First-principles data

Compound  Symmetry  Case  Method  Theoretical energy band gap [eV]  expt.
HfSSe  P3m1, No. 156  -  GW (G0W0 from PBE)  1.30  -
SnCd4S4Se  R3m, No. 160  -  rev-vdW-DF2  0.00  -
In3Ga2AlN6  P3m1, No. 156  +3% uniaxial strain along [11-20]  HSE06@PBE  1.09  -
SnSi2GeO8  C2, No. 5  +3.6% uniaxial strain along [010]  hybrid DFT (HSE06)  5.31  -
rock-salt PbS  -  -1.5% biaxial strain in the (001) plane  DFT (PBE)  0.40  unstrained PbS (Fm-3m): band gap = 0.4 eV (298 K)
Pd3CuIn2  P-6m2, No. 187  at 12 GPa  WC  0.00  -
BaSrZr2O6  Fm-3m  at 16 GPa  DFT (PBEsol)  3.39  -
Al3BAs4  P-43m, No. 215  -  DFT (PBE)  0.54  -
ordered GeS0.5Se0.5  Pmn21, No. 31  +1.2% biaxial strain in the (010) plane  TASK  1.63  unstrained GeS0.5Se0.5 (alloy, Pnma): band gap = 1.28 eV (optical absorption)
CdS  R3m, No. 160  started as R3m (form 1)  PBE+D3  1.04  CdS (hexagonal, P63mc): band gap = 2.42 eV
ordered Ta0.5Nb0.5N  Pc, No. 7  -  hybrid DFT (HSE06)  1.03  -
rutile TiO2  P42/mnm  at 4.5 GPa  GW (G0W0 from PBE)  3.12  TiO2 (rutile, P42/mnm) at ambient pressure: band gap = 3.0 eV (bulk)